Calculated properties

According to PBEsol, MgPb$_2$S$_4$Sn (P2/m, No. 10) (uniaxial strain ∥ [100]: +2.4%, transverse dimensions constant) has an energy relative to the unstrained structure of 3.939 meV/atom and a uniaxial stress σ (positive in tension) of 2.188 GPa.
At the revM11 level, cadmium carbodiimide (I-42d, No. 122) shows a computed E$_g$ of 8.78 eV.
At the LC-ωPBE level, SrCaHf2N4 (P4mm) (-0.8% biaxial strain in the (001) plane) shows a computed E$_g$ of 7.82 eV.
According to r2SCAN, LaLi$_2$Se$_4$Y (P2/m, No. 10) (remark: without LO-TO splitting) has a highest optical phonon frequency at Γ of 255 cm^-1.
According to r²SCAN+D3(BJ), Hf$_2$Se$_6$Sn (P-3m1, No. 164) (remark: without LO-TO splitting) has a highest optical phonon frequency at Γ of 266 cm^-1.
At the PET-MAD-S 1.6 (machine-learned potential) level, ordered Cd$_{0.5}$Hg$_{0.25}$Zn$_{0.25}$Te (P-4m2, No. 115) shows a lowest zone-center optical phonon frequency (negative if imaginary) of 26.04 cm^-1, a direction-averaged lattice contribution to the thermal conductivity at 300 K of 1.933 W/m·K, a basal-plane (⊥ c) lattice thermal conductivity at T = 300 K of 2.157 W/m·K, a c-axis phonon thermal conductivity κ$_{ph}$ at T = 300 K of 1.487 W/m·K and an average κ$_L$ at 300 K (isotopically pure) of 1.958 W/m·K.
At the SOGGA11 level, Ge$_4$MgSSe$_4$ (R3m, No. 160) shows a formation energy per atom of -0.39 eV per atom.
At the rev-vdW-DF2 level, STi$_3$ (R-3c, No. 167) (remark: without LO-TO splitting) shows a highest optical phonon frequency at Γ of 491 cm^-1.
At the HSEsol level, Mo2Ru3Ni (P-6m2) shows a total magnetic moment per atom of 0.14 μ_B/atom.
At the r2SCAN level, AgBi$_2$Sc$_3$Se$_8$ (R3m, No. 160) shows a formation energy per atom of -1.20 eV per atom.
At the PBEsol level, NiSnSb (F-43m) shows a lowest zone-center optical phonon frequency (negative if imaginary) of 126.2 cm^-1.
According to PET-OMat-S+D3(BJ) (machine-learned potential), delafossite AgInO2 (R-3m) (-2% uniaxial strain along [11-20]) has a mean atomic volume of 14.8 Å³ per atom. Measurements on unstrained AgInO2 (R-3m) find a volume of 14.63 Å³/atom (diffraction).
According to PBEsol, Pd$_{10}$TaZr (C2/m, No. 12) has a Debye characteristic temperature from elastic data of 350.6 K.
At the PBEsol level, ordered ZnGePSb$_{0.5}$As$_{0.5}$ (P1, No. 1) shows a formation energy per atom of -0.11 eV per atom.
At the PBEsol level, Mg$_3$MoRh$_6$W$_2$ (Cmmm, No. 65) shows a formation energy per atom of -0.32 eV per atom.
According to HSE06, MgTiN2 (R-3m) has a lattice parameter a of 2.998 angstrom, a c lattice constant of 14.90 angstrom, a density of 4.303 g cm⁻³, a mean nearest-neighbour distance of 2.100 angstrom, a smallest first-neighbour distance of titanium of 2.069 angstrom and a d$_{max}$ from Ti to its first coordination shell of 2.069 angstrom.
According to rVV10, HfNbS$_4$Se$_4$Sn$_2$ (P-1, No. 2) (remark: doubtful: the cell and its end members may not have kept one structure) has an enthalpy of mixing ΔH$_{mix}$ from the C2/m end members HfSnS$_2$Se$_2$ and NbSnS$_2$Se$_2$ of 1.096 meV/atom.
According to MS-B86bl, L12 Pd$_3$Pt (Pm-3m, No. 221) (ε$_{biax}$ = -2% in the (001) plane) (remark: doubtful) has an average band velocity magnitude at E$_F$ of 2.655 10⁵ m/s.
According to LDA, ε-indium(II) selenide (uniaxial [0001] strain of +2.4%) has a lowest zone-center optical phonon frequency (negative if imaginary) of 13.75 cm^-1.
At the PET-OMat-S (machine-learned potential) level, Cd$_3$Se$_4$Sn (I-42m, No. 121) shows a formation energy per atom of -0.50 eV per atom.
At the v2-sregTM level, Al$_4$FeMn$_3$ (P4/mmm, No. 123) (under biaxial strain of +3% in the (110) plane, other dimensions fixed) shows a density of states N(E) averaged over approximately E$_F$ ± 0.2 eV of 0.703 states/eV per atom, a spin polarisation of the electronic states near the Fermi level of -33.44 % and a highest spin moment of any atom of 2.412 μB.
According to r2SCAN, Ga$_2$MgS$_3$Te (P1, No. 1) has an average ε$_∞$ of 5.519 and a directionally averaged long-wavelength refractive index of 2.349.
At the PBEsol level, Zn4SeTe3 (Amm2) (remark: without LO-TO splitting) shows a highest optical phonon frequency at Γ of 196 cm^-1.
According to MACE-MPA-0+D3(BJ) (machine-learned potential), ordered In$_{0.25}$Ga$_{0.25}$Al$_{0.5}$P (Cm, No. 8) (ε$_{biax}$ = -4.5% in the (001) plane) has a mean atomic volume of 20.6 Å³ per atom.
According to HSE06, In$_4$S$_2$Se$_3$ (C2/m, No. 12) has a density of states N(E) averaged over approximately E$_F$ ± 0.2 eV of 0.219 states/eV per atom.
According to LDA, CdPb$_2$SnTe$_4$ (R3m, No. 160) (uniaxial [0001] strain of +2%) (remark: without LO-TO splitting) has a highest optical phonon frequency at Γ of 131 cm^-1.
According to PBEsol+SOC, CoFe$_2$Mn$_2$Ni (P4mm, No. 99) has a total magnetic moment per atom of 2.34 μ_B/atom.
According to LDA, N$_3$Ti$_2$Y (I4/mmm, No. 139) (at 6 gigapascals) has a density of states N(E) averaged over approximately E$_F$ ± 0.2 eV of 0.380 states/eV per atom.
According to r²SCAN+SOC, Hf2ZrTa3Cu2 (I4mm) has a mean atomic volume of 18.1 Å³ per atom.
At the r2SCAN level, 2H-CuAlO2 (P63/mmc) (-0.8% biaxial strain in the (10-10) plane) shows a lowest zone-center optical phonon frequency (negative if imaginary) of 72.56 cm^-1.
At the HSE06 level, ordered Cs$_{0.5}$Rb$_{0.5}$K$_{0.75}$Na$_{0.25}$S (Fmm2, No. 42) shows a computed lowest direct bandgap of 3.191 eV.
At the HISS level, FeRbSe$_2$ (I-4m2, No. 119) (remark: not the ground state; doubtful: the cell isn't fully relaxed) shows a mean atomic volume of 28.9 Å³ per atom.